An atomically thin sheet of Sb2Se3 (Pnma) (1-layer) was studied in LDA, where its E_f equals -0.1 eV/atom. A neutral vanadium vacancy in TaVC2 (P4/mmm) (32-atom supercell, referenced to the pure elements) was studied in r²SCAN, where its formation energy equals 3.9 eV. ilmenite-type NaNbO3 (R-3) was studied in LDA, where its calculated E_gap equals 4.0 eV. Experiment gives NaNbO3 (Pbcm) a band gap of 3.28 eV (approximate). Zn2SnSiN4 (Pc) was studied in revTPSS, where its hole conductivity effective mass (directional harmonic mean) equals 0.891 m_e. Within MACE-MPA-0 (machine-learned potential), HfSnSiGeO8 (Imm2) is found to have an energy of mixing ΔE_mix (reference states: Sn2SiGeO8 and Hf2SiGeO8, both in space group Immm) of 5.903 meV atom⁻¹. Within HSE06@PBE, the (010) surface of MgCdZnO3 (Cm) (5.0 Å thin film) is found to have an E_vac − E_VBM of 6.9 eV. AlGa3N4 (Amm2) was studied in PBEsol, where its volumetric mass density equals 5.444 g/cm^3, its average nearest-neighbor distance ⟨dNN⟩ equals 1.918 Å, its lattice parameter along the a axis equals 3.160 Å, its unit-cell parameter b equals 6.319 Å, its c equals 8.928 Å and its average distance between Ga and its 4 nearest neighbours equals 1.945 Å. Pb4Sn2Se4TeS (Amm2) was studied in PBEsol, where its volume per atom equals 28 Å³/atom. Within PBE, a neutral tin vacancy (site 2 of 2) in Sn3Si4Ge7 (I-4m2) (28-atom supercell, referenced to the pure elements) (remark: doubtful) is found to have a formation energy of 2.2 eV. CdHgS2 (R3m) was studied in HSE06, where its calculated E_gap equals 1.1 eV. W3MoSi8 (Immm) was studied in r²SCAN, where its calculated E_gap equals 0.0 eV. Within vdW-DF-cx, Ga3AlO6 (Cm) is found to have a calculated widest DOS gap near the Fermi level EF of 2.631 eV and a calculated E_LUMO − E_HOMO of 2.631 eV. In the lab, Al0.5Ga1.5O3 (alloy, monoclinic beta, C2/m) shows a band gap of 5.15 eV (film, XPS energy loss onset). The (10-10) surface of HfZrC2 (R-3m) (4.7 Å film) was studied in PBE, where its mean density of states in a window of roughly ±0.2 eV centred on EF equals 0.862 states/eV per atom. Within MACE-MPA-0 (machine-learned potential), a cadmium dopant on a zinc site in Ta2ZnS4 (P-3m1) (1/4 substitution) (remark: doubtful: it includes the strain energy of another functional's geometry) is found to have a substitutional energy of 0.5 eV. Within PBEsol, an atomically thin sheet of TiW3Te6S2 is found to have a mean density of states in a window of roughly ±0.4 eV centred on EF of 0.477 states/eV per atom and an alloy formation energy referenced to the corresponding W2Te3S and Ti2Te3S sheets of 31.01 meV atom⁻¹. The (001) surface of monoclinic Ag2CO3 (14.8 Å thin film) was studied in PBE, where its E_vac − E_VBM equals 6.2 eV. Within LAK, the (001) surface of alpha-PbO2-type SnO2 (Pbcn) (10.5 Å thin film) (remark: doubtful: it includes the strain energy of another functional's geometry) is found to have a specific surface energy of 1.8 J m-2. Within PET-MAD-S 1.6 (machine-learned potential), the (010) surface of HfZrTiN3 (Imm2) (6.7 Å thin film) is found to have a specific surface energy of 1.4 J m-2. Within optB88-vdW, RbNa (Pm-3m) is found to have a mean density of states in a window of roughly ±0.4 eV centred on EF of 0.527 states/eV per atom, an orientationally averaged unscreened plasma frequency of 3.294 eV and a direction-averaged resistivity scaling figure of merit (ρ0λ) of 32.09 10⁻¹⁶ Ω m². An atomically thin sheet of ZrMoS4 (Pmmn) (1-layer) was studied in MACE-MPA-0 (machine-learned potential) (remark: doubtful: it includes the strain energy of another functional's geometry), where its E_f equals -1.1 eV/atom. A neutral interstitial hydrogen atom in AlTaO4 (Pbcn) (48-atom supercell, referenced to the pure elements) was studied in PBEsol, where its formation energy equals 1.2 eV. 4H-SiC was studied in RPBE+D3 (remark: doubtful: it includes the strain energy of another functional's geometry), where its E_f equals -0.3 eV/atom. Measurements on it find a formation enthalpy of -66.6 kJ/mol (4H). Within SevenNet-l3i5 (machine-learned potential), CrNiTe2 (Imm2) is found to have a lowest ω_opt(Γ) (< 0 if imaginary) of 54.96 cm-1. The (111) surface of fcc Au (21.6 Å thin film) was studied in CHGNet 0.3.0 (machine-learned potential), where its specific surface energy equals 0.4 J m-2. In experiments on Au (Fm-3m), the mean surface energy is 1.37 J/m² (measurement temperature uncertain).